Within BKS (force field), silicon dioxide (SiO2) (space group I41/amd, no. 141) (external pressure of 1.5 GPa) is found to have a mean atomic volume of 8 Å3/atom. In experiments on SiO2 (P3221) at ambient pressure, the volume is 12.56 Å³/atom (diffraction). Within r2SCAN, InAlAsBi (space group Pm) is found to have a heat of formation of -0.2 eV per atom. NbWS2Se2 (space group P3m1, no. 156) (-0.8% equibiaxial strain in (0001)) was studied in LDA, where its mean atomic volume equals 18 Å3/atom. Within PBE, Mn5Ga3Al2 (space group C2/m, no. 12) is found to have a lattice parameter a of 8.201 angstrom, a lattice constant b of 3.834 angstrom, a length of lattice vector c of 8.483 angstrom, a density of 6.703 g/cm³, an average nearest-neighbor distance of 2.627 angstrom and an interaxial angle β in the conventional cell of 92.59 deg.